NaNbO$_3$ (sodium niobium oxide) (space group #161) by HSE06@PBE -> calculated energy band gap 4.7 eV; vs observed: NaNbO3 (Pbcm): band gap 3.26 eV
Bi2RuTiO6 (space group P4/mmm) by DFT-PBEsol -> net magnetization 0.0 Bohr magnetons per atom
Si$_3$Ge$_2$Sn (space group #156), -0.5% equibiaxial strain in (0001) by DFT-r2SCAN -> calculated minimum direct band gap 0.518 eV
hexagonal Rb$_3$Sb, under biaxial strain of +2.4% in the (0001) plane, other dimensions fixed by DFT-PBEsol -> strain energy 4.656 meV/atom, ⟨σ$_∥$⟩ (tension positive) 0.635 GPa
InAlPSb (space group P-4m2) by DFT-PBE (remark: doubtful: the gap is so narrow that the bands may be inverted) -> hole conductivity effective mass (directional harmonic mean) 0.105 m₀
LiBi$_6$Se$_8$ (lithium bismuth selenide) (space group #148) by DFT-r2SCAN -> D(E) averaged from about 0.4 eV below to about 0.4 eV above E$_F$ 0.399 states/eV per atom
SnZnS$_2$ (tin zinc sulfide) (space group #160), -1.2% equibiaxial strain in (0001) by rev-vdW-DF2 (remark: doubtful) -> ⟨σ$_∥$⟩ (tension positive) -1.377 GPa
cubic TiPbO$_3$, at 2.5 gigapascals by DFT-PBE -> volume 12 Å^3/atom; vs observed: TiPbO3 (P4mm) at ambient pressure: volume 12.62 Å³/atom (298 K, diffraction)
GaIn$_2$SeS$_3$ (space group #156), at 4.5 gigapascals by PBE+D3(BJ) -> D(E) averaged from about 0.2 eV below to about 0.2 eV above E$_F$ 0.448 states/eV per atom
LiAlH$_4$ (lithium aluminum hydride) (space group #88), uniaxially strained by +2% along [001] by DFT-PBEsol -> calculated minimum direct band gap 3.581 eV
TiIr$_3$O$_8$ (titanium iridium oxide) (space group #65), uniaxially strained by -2% along [001] by SevenNet-0 (machine-learned potential) -> volume 11 Å^3/atom
AlB$_2$N$_2$P (space group #8) by PBE+D3(BJ) -> m$_e$* 0.66 m₀
Zn$_2$Mg$_2$S$_3$Se (space group #38), -1% equibiaxial strain in (100) by DFT-PBE -> longest S bond length in the first coordination shell 2.468 angstrom, strain along the (100) plane normal 0.797 %
monoclinic InSe (space group #12) by HSE03 -> calculated energy band gap 1.0 eV; vs observed: InSe (hexagonal): band gap 1.32 eV (30 K)
GeSe (space group #186) by rVV10 -> E$_f$ -0.1 eV atom⁻¹; vs observed: GeSe (Pnma): formation enthalpy -50.3 kJ/mol (298.15 K)
Fe$_7$Co$_5$Ni$_2$ intermetallic (space group #10), +2% equibiaxial strain in (001) by DFT-PBEsol -> net magnetization 2.1 Bohr magnetons per atom
LiZnSb (space group P63mc), -1.2% uniaxial strain along [010] by HSE06@PBE -> calculated minimum direct band gap 1.161 eV
wurtzite CdSe, +1.6% equibiaxial strain in (11-20) by bond-order (force field) -> strain energy 3.867 meV/atom, ⟨σ$_∥$⟩ (tension positive) 1.395 GPa
hcp Mg (space group #194) by DFT-PBEsol -> ρ 1.794 g/cc, mean NN distance 3.168 angstrom, length of lattice vector a 3.168 angstrom, cell length c 5.177 angstrom, average distance from the Mg site to its 12 nearest neighbors 3.169 angstrom; vs observed: density 1.74 g/cm³ (cast), a = 3.21, c = 5.21 Å (cph)
ordered Hg$_{0.25}$Zn$_{0.75}$S (space group #6) by WC -> calculated minimum direct band gap 1.086 eV
tausonite (TiSrO$_3$) by vdW-DF -> lowest optical phonon frequency at Γ (imaginary shown as negative) -172.3 cm⁻¹
GaAl$_2$As$_3$ (gallium aluminum arsenide) (space group #156), +2.4% equibiaxial strain in (0001) by DFT-r2SCAN -> volume 24 Å^3/atom
Cu$_2$CdZnO$_4$ (copper cadmium zinc oxide) (space group #8) by MACE-MPA-0 (machine-learned potential) -> bulk modulus 107 GPa
BaSnO2 (space group P4mm), on the lattice of PbSnO2 by optB88-vdW (remark: without LO-TO splitting) -> top zone-centre optical mode 410 cm⁻¹
AgNaO (silver sodium oxide) (space group #123) by DFT-PBE (remark: doubtful) -> D(E) averaged from about 0.2 eV below to about 0.2 eV above E$_F$ 0.086 states/eV per atom
ordered SnSe$_{1.25}$S$_{0.75}$ (space group #8), uniaxially strained by -0.5% along [100] by DFT-PBE (remark: doubtful) -> hole conductivity effective mass (directional harmonic mean) 0.662 m₀
GeS, sheet by DFT-PBEsol (remark: doubtful: it relaxed to a cell whose proportions differ from the given one's by over 8%) -> electron affinity 3.3 eV
Pb2SnGeS6 (space group Amm2) by MACE-MPA-0 (machine-learned potential) (remark: doubtful: it relaxed to a cell whose proportions differ from the given one's by over 8%) -> bulk modulus 14 GPa
Sr$_2$ZrSnO$_6$ (strontium zirconium tin oxide) (space group #87), +2.25% equibiaxial strain in (001) by DFT-r2SCAN -> ⟨σ$_∥$⟩ (tension positive) 6.181 GPa
Pt$_2$Sn$_2$S$_7$Se (space group #8), uniaxially strained by -1.5% along [100] by r2SCAN+rVV10 -> m$_e$* 0.49 m₀
MgV$_7$O$_{12}$ (magnesium vanadium oxide) (space group #1) by DFT-r2SCAN -> maximum atom-resolved spin moment 1.870 μB
6H-SiC (space group #186), under biaxial strain of +1.5% in the (0001) plane, other dimensions fixed by DFT-PBE (remark: without LO-TO splitting) -> top zone-centre optical mode 901 cm⁻¹; vs observed: unstrained SiC (3-layer polytype, F-43m): highest zone-centre phonon 795 cm⁻¹ (Raman)